crystal	symmetry	system	measured	method	remark	result
BiSbCr2O6	R3	-	-	HSE06	-	largest spin moment on one atom 2.912 μB
NbNiB2	Pnma	-	-	PBE	-	largest spin moment on one atom 0.000 μB
InAsNi2O6	R3	-	-	PBE	-	largest spin moment on one atom 1.431 μB
CoNiF4	P21/c	uniaxially strained by -2.25% along [010], zero transverse strain	-	PBEsol	-	largest spin moment on one atom 2.595 μB; energy relative to the unstrained cell 3.156 meV/atom; uniaxial stress, positive in tension -3.117 GPa
Rb2AgCrF6	Fm-3m	-3% uniaxial strain along [110]	-	LDA	-	largest spin moment on one atom 2.988 μB
Sb2AlFeO6	Pmm2	keeping the Sb2RuFeO6 lattice	-	PBEsol	-	largest spin moment on one atom 3.877 μB
Co2Cr3O8	P63mc	-	-	r2SCAN	-	largest spin moment on one atom 2.690 μB
MoSn2S6	C2/m	-	-	HSE06	-	largest spin moment on one atom 1.711 μB
Sr2La2V4O11	P1	-	-	PBE+U	-	largest spin moment on one atom 1.820 μB
AgCuCoSn	F-43m	5 GPa	-	r2SCAN	doubtful	largest spin moment on one atom 1.573 μB
YZrCo6	R3m	-	-	PBE	-	largest spin moment on one atom 1.300 μB
ScBi2FeO6	R3	-	-	LAK	not the ground state	largest spin moment on one atom 4.130 μB
CrSBr	Pmmn	(010)-layered antiferromagnetic order	CrSBr (orthorhombic FeOCl-type, Pmmn): ordered moment = 3.09 μB (for Cr, 1.8 K, neutron powder diffraction)	LDA	-	largest spin moment on one atom 2.584 μB
InCoVF6	P42nm	-	-	PBE+U	-	largest spin moment on one atom 2.780 μB
Na6MnO4	P63mc	-	-	PBE+U	-	largest spin moment on one atom 4.470 μB
Sr2MnP2O9	P21/m	-	-	PBE+U	-	largest spin moment on one atom 3.060 μB
Pd3Ni4	R-3m	(11-20)-layered antiferromagnetic order	-	PBE	-	largest spin moment on one atom 0.532 μB; energy relative to the ferromagnetic start 60.50 meV per Ni atom
BaCoCrF7	C2/c	-	-	r2SCAN	-	largest spin moment on one atom 2.860 μB
Li2MnGe2	Imma	-	-	PBE	-	largest spin moment on one atom 3.230 μB
VH2	Fm-3m	keeping the TiH2 lattice	-	PBEsol	-	largest spin moment on one atom 0.000 μB; Poisson's ratio (Hill average) 0.196; longitudinal speed of sound in a polycrystal 6.914 km/s; transverse speed of sound in a polycrystal 4.252 km/s; elastic Debye temperature 730.8 K
NiAsP4	Pna21	-	-	PBE	-	largest spin moment on one atom 0.000 μB
TiTaO4	Pmn21	on the lattice of TiVO4	-	vdW-DF	-	largest spin moment on one atom 0.340 μB
Sc3Co6Ga5	Pmmn	-	-	PBE	-	largest spin moment on one atom 0.570 μB
rhombohedral CrBr3	-	(0001) biaxial strain, ε = -1%	unstrained CrBr3 (rhombohedral BiI3 type, R-3): ordered moment = 2.83 μB (for Cr, polarized neutron diffraction)	r2SCAN+rVV10	-	largest spin moment on one atom 3.036 μB